Calculated properties

We ran HSE06 on La3LuO4Cl4 [I4mm] and found that its net magnetic moment μ is 0.00 μB per atom.

When Lu11Ag9F42 [P-6] is calculated with HSE06, the net magnetic moment μ is 0.00 μB per atom.

We ran RPBE on B2 ScCu [Pm-3m] (compare: mixture) and found that its Eg (RPBE) is 0.00 eV. In experiments on it, the band gap is 0 eV (CsCl type, a metal, no gap).

We ran r2SCAN+rVV10 on Cs4SbBr [P4/mmm, no. 123] and found that its enthalpy of formation is -1.00 eV atom⁻¹.

We ran r2SCAN on Li2RhSb [F-43m] and found that its enthalpy of formation is -0.60 eV atom⁻¹.

When LuAgOSe [P4/nmm, no. 129] is calculated with r2SCAN+rVV10, the net magnetic moment μ is 0.00 μB per atom.

We ran HSE06 on InTa3O9 [C2] and found that its average volume per atom is 12.1 A^3/atom.

We ran r2SCAN+rVV10 on CdMnTe2 [Pmc2_1, no. 26] and found that its net magnetic moment μ is 0.00 μB per atom.

We ran HSE06 on LiPO3 [Pbcn, no. 60] and found that its calculated min. direct gap is 7.83 eV, its D_calc is 2.51 g/cm³ and its ΔE vs. competing phases is 8 meV atom⁻¹. In experiments on LiPO3 (monoclinic, P2/c), the density is 2.461 g/cm³.

We ran a Pourbaix diagram (r2SCAN+rVV10, with tabulated energies of ions and oxides) on Pb3Nb4O13 [R3m] and found that its worst-case fractional loss of atoms other than oxygen and hydrogen by dissolution or gas release in the window pH 5 to 9, 0.6 to 1 V is 14 %, its volume ratio of oxygen-containing solid products to the parent phase at its least stable point within pH 5 to 9 and 0.6 to 1 V is 0.8, its maximum aqueous decomposition free energy between pH 5 and 9 and between 0.6 and 1 V is 0.03 eV atom⁻¹ and its base-10 logarithm of the highest molal solubility between pH 5 and 9 and between 0.6 and 1 V is -1.8.

When Ba3Fe8Ge3As5 [Amm2] is calculated with r2SCAN, the net magnetic moment μ is 0.00 μB per atom.

We ran r2SCAN+U on CeNb2O6 [Pnma, no. 62] and found that its enthalpy of formation is -3.28 eV atom⁻¹.

We ran r2SCAN+U on LiCoP3O9 [P21] (element: Li) and found that its mean binding energy of lithium in the compound is 5.61 eV atom⁻¹, its average voltage for full Li extraction is 5.61 V, its volume change upon lithium uptake relative to the lithium-free structure is 1.1 %, its energy above the convex hull of competing phases for the host emptied of all lithium is 56 meV atom⁻¹ and its average deinsertion voltage Vav (100% of Li removed) is 5.61 V.

When hexagonal Y2O2S is calculated with r2SCAN, the elastic shear modulus is 71 GPa and the Young's modulus is 179 GPa.

We ran HSE06 on RbCr(SO4)2 [P-3] and found that its HSE06 band gap reduction on ferromagnetic spin alignment is 0.02 eV and its HSE06 energy gap of the FM spin configuration is 5.02 eV.

When CsVWO6 [Imma, no. 74] is calculated with r2SCAN, the net magnetic moment μ is 0.00 μB per atom.

When Ba2AuInO4 [P4/mmm] is calculated with r2SCAN, the elastic shear modulus is 22 GPa and the Young's modulus is 61 GPa.

When KMo2O4 [P-1, no. 2] is calculated with r2SCAN+rVV10, the net magnetic moment μ is 0.00 μB per atom.

When MnCuAl2 [Fm-3m, no. 225] (without spin polarization) is calculated with r2SCAN, the average volume per atom is 12.3 A^3/atom.

We ran PBE on BaTe2 [I4/mcm, no. 140] and found that its net magnetic moment μ is 0.00 μB per atom.

We ran r2SCAN on Fe3NiP4 [Pm, no. 6] and found that its calculated bandgap energy is 0.00 eV.

When TiNbO4 [C2/m, no. 12] is calculated with r2SCAN+D4, the D_calc is 5.14 g/cm³ and the ΔE vs. competing phases is 18 meV atom⁻¹.

We ran r2SCAN on LaCo3B2 [P6/mmm, no. 191] and found that its net magnetic moment μ is 0.06 μB per atom.

When Gd5H7S4 [R3m, no. 160] is calculated with PBE, the average volume per atom is 14.3 A^3/atom.